At the DFT (r2SCAN) level, ordered Hg₀.₅Cd₀.₅Se in #156 shows a crystallographic density Dx of 6.665 g cm⁻³, an average distance from each atom to its closest neighbor of 2.668 Å, a cell length a of 4.361 Å, a length of lattice vector c of 21.37 Å and an average distance from the Hg site to its 4 nearest neighbors of 2.678 Å.

According to DFT-PBEsol, V8CrMo in C2/m has a D(E) averaged from about 0.2 eV below to about 0.2 eV above EF of 1.364 states/eV per atom, an arithmetic mean of the Voigt and Reuss shear moduli of 44.46 GPa, a Young's modulus E in the Hill approximation of 124.7 GPa, a Poisson's ratio (Voigt–Reuss–Hill average) of 0.402, a longitudinal wave velocity of the polycrystalline aggregate of 6.179 km/s and a vt (polycrystal) of 2.499 km/s.

According to mBEEF, Nb₁₆CrTi in #12 has a D(E) averaged from about 0.4 eV below to about 0.4 eV above EF of 1.369 states/eV per atom.

According to hybrid DFT (HSE06), Mg₂PbSnSe₂Te₂ in #156 ((0001) in-plane biaxial strain of -3%, no out-of-plane cell relaxation) has a strong optical absorption onset E_onset at 10 μm⁻¹ of 2.695 eV, a R(589 nm) of 27.82 %, a RI at 589 nm of 3.232, an imaginary refractive index (589 nm) of 0.001, a RI at 193 nm of 1.486 and an imaginary refractive index (193 nm) of 1.783.

At the r²SCAN+D3(BJ) level, VMoNb₂S₈ in #25 (remark: doubtful) shows a spin polarisation of the electronic states near the Fermi level of -23.51 %.

At the DFT (r2SCAN) level, V₂NbGe₆ in #21 shows a largest V–ligand distance in the first coordination shell of 2.821 Å.

Experiment gives InSb (F-43m) a volume of 33.98 Å³/atom (diffraction). At the DFT (LDA) level, InSb shows an average volume per atom of 33.7 Å³ per atom.

According to DFT-PBEsol, InWSr₂O₆ in #225 has a ΔEf of -2.39 eV per atom.

At the LAK level, ZnRuBa₂O₆ in #225 (remark: not the ground state) shows a D(E) averaged from about 0.2 eV below to about 0.2 eV above EF of 0.510 states/eV per atom, a spin polarisation of the electronic states near the Fermi level of 100 % and a largest single-site spin moment (m_max) of 1.521 μ_B.

According to DFT (r2SCAN), CoNiSi in Pnma (at 10 GPa) has a largest Co–ligand distance in the first coordination shell of 2.616 Å and a dilatation ΔV/V of -3.865 %.

At the SOGGA level, SnMnTl₂Te₄ in #121 shows a net magnetization of 0.00 Bohr magnetons per atom.

According to PBEsol+SOC, Co4N in Pm-3m (+0.75% biaxial strain in the (001) plane) has a computed band-gap energy of 0.00 eV.

At the DFT-PBEsol level, WCaSrO₅ in #1 shows an average volume per atom of 15.9 Å³ per atom.

According to DFT-PBEsol, ordered AgAl₀.₅Ga₀.₅Se₂ in #82 (+0.8% equibiaxial strain in (001)) has a conduction-band effective mass of 0.08 m₀.

According to HSE06+D3(BJ), alpha-nitrogen (N) (under uniaxial strain of -2.4% in the [110] direction) (remark: doubtful) has a directional harmonic mean hole mass ⟨1/mh*⟩⁻¹ of 7.639 m₀.

Experiment gives unstrained WSi2 (I4/mmm) a volume of 13.48 Å³/atom (diffraction). At the DFT-PBEsol level, hexagonal WSi₂ (under uniaxial strain of +2% in the [0001] direction) shows an average volume per atom of 13.5 Å³ per atom.

According to DFT (LDA), CH₃SiNO in #62 ((001) in-plane biaxial strain of +2%, no out-of-plane cell relaxation) has a computed lowest direct bandgap of 5.439 eV.

According to DFT-PBEsol, Al₅Co₄Mn in #123 has a cell length a of 2.820 Å, a length of lattice vector c of 14.45 Å, a crystallographic density Dx of 6.151 g cm⁻³, an average distance from each atom to its closest neighbor of 2.453 Å, a minimum first-shell coordination distance d_min of Al of 2.442 Å and a largest Al–ligand distance in the first coordination shell of 3.149 Å.

At the DFT-PBEsol level, wurtzite ZnS in P63mc (-1.5% biaxial strain in the (11-20) plane) shows a strain perpendicular to the (112̄0) plane of 1.346 %.

At the vdW-DF-cx level, Pt₇LuCa₂P₃ in #119 (remark: doubtful: it includes the strain energy of another functional's geometry) shows a ΔEf of -1.06 eV per atom.

At the LDA+U level, Sc3Sn in Pm-3m shows a D(E) averaged from about 0.2 eV below to about 0.2 eV above EF of 1.858 states/eV per atom and a mean magnitude of the group velocity on the Fermi surface of 1.806 10⁵ m/s.

At the optB88-vdW level, SnCu₂BaGe in #107 shows a D(E) averaged from about 0.2 eV below to about 0.2 eV above EF of 0.392 states/eV per atom.

According to DFT (r2SCAN), VTiZrN₃ in #156 (+0.8% equibiaxial strain in (0001)) has a strain perpendicular to the (0001) plane of -0.650 %.

According to hybrid DFT (HSE06), Pb₅Mg₂S₅Se₂ in #160 has a computed band-gap energy of 0.61 eV.

At the HSE12s level, Pb₃SnZn₂Rh₈Fe₂ in #139 shows a computed band-gap energy of 0.00 eV.

Experimentally, unstrained NbYO4 (C2/c) has an optical gap of 4.1 eV (absorbance spectrum). At the hybrid DFT (HSE06) level, tetragonal NbYO₄ in #88 (+1% equibiaxial strain in (001)) shows a computed lowest direct bandgap of 5.572 eV and a median optical excitation energy of 9.783 eV.

According to N12, BiAgSr₂ in #225 has an average volume per atom of 31.9 Å³ per atom.

According to PET-OMAD-S (machine-learned potential), Au2SiSe3 in Cmc21 has a K0 of 18 GPa.

At the DFT (r2SCAN) level, Ta4CoNi in Cccm shows a computed band-gap energy of 0.00 eV.

At the SG4 level, La₂AsBr₂ in #164 shows a D(E) averaged from about 0.2 eV below to about 0.2 eV above EF of 0.363 states/eV per atom.

According to DFT-PBEsol, Sn₂Mn in #140 (under uniaxial strain of +1.6% in the [001] direction) has an energy relative to the unstrained structure of 2.526 meV per atom and a uniaxial stress (tension positive) of 2.636 GPa.

According to DFT-PBEsol, Mn₂Np in #227 (remark: doubtful) has a ΔEf of 0.16 eV per atom.